| formula | space group | case | observed | functional | remark | result |
|---|---|---|---|---|---|---|
| Cl6InK2Y | Fm-3m | - | - | the Bethe-Salpeter equation (on r²SCAN's bands) | - | binding energy of the lowest singlet exciton by the Bethe-Salpeter equation 0.675 eV; height of the first bright exciton above the lowest singlet 0.000 meV; height of the lowest singlet exciton above the lowest triplet 715.5 meV |
| Bi2O2ClF | P21/m | - | - | r²SCAN+rVV10 | - | volume 16.9 Å³ per atom |
| AgI2K | C2/c | - | - | HSE | - | theoretical least direct gap 3.47 eV; theoretical band gap with spin-orbit coupling 3.24 eV |
| AlO4V | Fd-3m | - | - | r²SCAN | without LO-TO splitting | top optical phonon 991 cm⁻¹ |
| Ba4O3(O2) | Pm | - | - | r²SCAN | - | volume 20.1 Å³ per atom |
| Cu3SbTe4 | I-42m | - | - | r²SCAN | - | energy of formation -0.09 eV per atom |
| Ru3Si2Y | P6/mmm | - | - | r²SCAN | - | highest vibration at Γ, without the longitudinal shift 441 cm⁻¹; lowest optical vibration 93 cm⁻¹; frequency of Y in step with its own copies 110 cm⁻¹ |
| CoSi2Y | Cmcm | - | - | PBEsol with the coupling to phonons | - | Sommerfeld coefficient γ 6.44 mJ/(mol K²) |
| Al2O4Sr | I422 | - | Al2O4Sr (P21): volume = 13.71 Å³/atom (diffraction) | r²SCAN | - | volume 13.8 Å³ per atom |
| In2Pd2Sr | P4/nmm | wavelength: 633, thickness: 10 | - | GGA-PBEsol | - | chroma C* 20; share of sunlight that a flat surface absorbs 29 %; transmittance of daylight through a film 10 nm thick 47 %; width of the hyperbolic range of photon energy 0.00 eV; contrast of the reflectance between polarisations at 633 nm 1 points |
| Cd2Hg | I4/mmm | - | - | r²SCAN+rVV10 | - | net moment 0.00 μB per atom |
| BrNZr | P4/mmm | - | - | r²SCAN+rVV10 | - | energy of formation -0.70 eV per atom |
| S3Sr | P-421m | - | - | r²SCAN | - | net moment 0.00 μB per atom |
| CoCr2P3 | P63/mmc | - | - | r²SCAN | - | highest vibration at Γ, without the longitudinal shift 434 cm⁻¹; lowest optical vibration 98 cm⁻¹; root-mean-square frequency of the vibrations 304 cm⁻¹ |
| Bi2InLi | P4/mmm | - | - | r²SCAN+rVV10 | - | volume 26.6 Å³ per atom |
| Rb2C6H | P-3m1 | - | - | r²SCAN+rVV10, from the optical spectrum | - | plasma energy of the free electrons 3.88 eV |
| Ca4N4Ti | P-1 | - | - | GGA-PBEsol | - | energy of formation -1.26 eV per atom |
| VSb2 | I4/mcm | - | volume = 20.18 Å³/atom (293 K, diffraction) | r²SCAN+D4 | - | volume 21.0 Å³ per atom |
| RaMo3Te3 | P63/m | - | - | r²SCAN+rVV10 | - | spin polarisation of the current, negative for the minority spin 0.0 %; root-mean-square Fermi velocity 3.27 10⁵ m/s; lowest plasma frequency of any direction 0.66 eV; resistivity times mean free path 41.1 10⁻¹⁶ Ω m²; resistivity times mean free path, along the best axis 16.6 10⁻¹⁶ Ω m²; resistivity times mean free path, along the worst axis 154.5 10⁻¹⁶ Ω m² |
| Rb4(N3)3I | Im-3 | - | - | r²SCAN+rVV10, harmonic | - | lowest optical phonon at Γ (negative if imaginary) by r2SCAN 49 cm⁻¹; highest phonon at Γ without the LO shift by r2SCAN 2101 cm⁻¹; lowest phonon among the waves that double the cell (negative if imaginary) by r2SCAN 38 cm⁻¹; most imaginary phonon (negative, or 0 if there is none) by r2SCAN 0 cm⁻¹; top of the phonon spectrum by r2SCAN 2127 cm⁻¹; mean phonon frequency by r2SCAN 419 cm⁻¹ |
| CaMg4Ge3 | P4/mmm | - | - | r²SCAN | - | density 3.37 g/cm³; energy above competing phases 37 meV/atom; cohesive energy 2.99 eV/atom; states at Fermi level 0.17 per eV per atom |
| Cl3Li6N | I4/m | - | - | r²SCAN+D4 | - | net moment 0.00 μB per atom |
| YTiO3Cl | C2/m | - | - | r²SCAN | - | density 4.03 g/cm³; energy above competing phases 52 meV/atom; cohesive energy 6.46 eV/atom |
| CCuLiN2 | Cmme | - | - | r²SCAN | - | density 2.80 g/cm³; energy above competing phases 137 meV/atom; cohesive energy 4.78 eV/atom |
| LuPdSr | P-62m | - | - | r²SCAN | - | width of the hyperbolic range of photon energy 0.00 eV; chroma C* 13; lightness L* 77; redness a* 0.00; yellowness b* 13; least plasma energy over polarisations 2.09 eV |
| perovskite-type RbNbO3 | Amm2 | - | - | HSE | - | theoretical least direct gap 4.99 eV; density 5.41 g/cm³; energy above competing phases 72 meV/atom |
| H2HgY2 | I4/mmm | - | - | phonons alone in r²SCAN, at 300 K | - | mean free path of electrons at 300 K in r2SCAN 6.6 nm |
| AgCdPd2 | I4/mmm | - | - | r²SCAN | - | volume 16.4 Å³ per atom |
| ClF6HK2 | C2/m | - | - | HSE | - | volume 15.8 Å³ per atom |
| Na4O7P2 | P212121 | - | - | r²SCAN | without LO-TO splitting | top optical phonon 1200 cm⁻¹ |
| NaLi3Ba2As3 | P-62m | - | - | r²SCAN+rVV10 | - | density 3.91 g/cm³; energy above competing phases 156 meV/atom; cohesive energy 3.06 eV/atom; states at Fermi level 0.44 per eV per atom |
| SSeTa | P63mc | - | - | DFT-LDA | - | net moment 0.00 μB per atom |